Computed values

| formula | symmetry | system | method | result | experiment |
|---|---|---|---|---|---|
| tetragonal Mg8In | I4/mmm | - | mBEEF | cell volume per atom 22.4 A^3/atom | - |
| Heusler TiPd2Sn | Fm-3m | - | r2SCAN+SOC | ΔHf -0.61 eV per atom | - |
| α-PbO2-type GeO2 | - | - | DFT (PBEsol) | cell volume per atom 9.2 A^3/atom | GeO2 (P42/mnm): volume 9.22 Å³/atom (diffraction) |
| InGa4P3As2 | I-4m2 | - | GFN1-xTB (tight binding) | compression modulus 65 GPa | - |
| monoclinic Ba2ZnO2Cl2 | C2/m | - | hybrid DFT (HSE06) | computed Eg 5.47 eV | - |
| orthorhombic FeSeS | Pmn2_1 | - | revTPSS | ΔHf -0.43 eV per atom | - |
| zinc-blende BP | F-43m | -2% uniaxial strain along [110] | DFT (r2SCAN) | cell volume per atom 11.5 A^3/atom | unstrained BP (F-43m): volume 11.68 Å³/atom (diffraction) |
| tetragonal CuNiSb | P4/nmm | - | PET-OMat-S (machine-learned potential) | compression modulus 101 GPa | - |
| tetragonal YZr2Ni2 | I4/mmm | on the lattice of YTa2Ni2 | MACE-MPA-0 (machine-learned potential) | lowest ω_opt(Γ) (< 0 if imaginary) 66.54 cm-1 | - |
| hexagonal AgCN | P6mm | - | sX-LDA | electron band mass 0.44 m₀ | - |
| orthorhombic MgZn3Se4 | Pmm2 | - | DFT (r2SCAN) | electron band mass 0.15 m₀ | - |
| LiBaSb | P-6m2 | on the lattice of LiBaAs | GW (G0W0@PBE) | computed minimum direct band gap 0.802 eV | - |
| trigonal B2Al4Sb5As | P3m1 | - | DFT (r2SCAN) | mass per unit volume 4.569 g/cm³; mean NN distance 2.426 Å; a-axis lattice constant 4.088 Å; cell length c 20.42 Å; average Sb-site bond length (first coordination sphere) 2.543 Å | - |
| tetragonal BaMgTiSe4 | P4/nbm | - | hybrid DFT (HSE06) | computed minimum direct band gap 3.090 eV | - |
| triclinic CdAl2SeTe3 | P1 | - | PET-OMat-S (machine-learned potential) | G_VRH 16.39 GPa; VRH Young's modulus 40.99 GPa; Hill-averaged Poisson ratio 0.250; isotropic aggregate VP 3.254 km/s; speed of sound (shear waves, polycrystal) 1.878 km/s; Debye temperature from elastic wave velocities 195.4 K | - |
| tetragonal TiAu2 | I4/mmm | -2.4% biaxial strain in the (100) plane | mBEEF | total magnetic moment per atom 0.15 μB/atom | - |
| orthorhombic CdS | Pmmn | - | HISS | computed Eg 2.66 eV | CdS (phase not stated): band gap 2.4 eV (bulk macrocrystals) |
| rock-salt BaO | Fm-3m | - | DFT-LDA | E − E(P63/mmc) 3.88 meV per atom | - |
| orthorhombic K4Cu4SeS3 | Imm2 | +2.4% biaxial strain in the (010) plane | hybrid DFT (HSE06) | longest Cu bond length in the first coordination shell 2.499 Å; out-of-plane strain normal to (010) -1.308 % | - |
| orthorhombic Co4Al3Ge | Pmmm | - | PET-OMat-S (machine-learned potential) | ΔHf -0.48 eV per atom | - |
| Sn3Zn3Te5Se | Cm | - | DFT-LDA | cell volume per atom 30.1 A^3/atom | - |
| orthorhombic BaSe3 | Cmcm | - | DFT-LDA | cell volume per atom 30.7 A^3/atom | BaSe3 (P-421m): volume 28.15 Å³/atom (diffraction) |
| tetragonal B2NP | P-4m2 | - | hybrid DFT (HSE06) | computed Eg 1.46 eV | - |
| hexagonal SnGe | P-6m2 | -3% uniaxial strain along [0001] | DFT (r2SCAN) | a-axis lattice constant 4.336 Å; cell length c 6.923 Å; mass per unit volume 5.638 g/cm³; mean NN distance 2.544 Å; minimum first-shell coordination distance d_min of Sn 2.641 Å; longest Sn bond length in the first coordination shell 2.793 Å | - |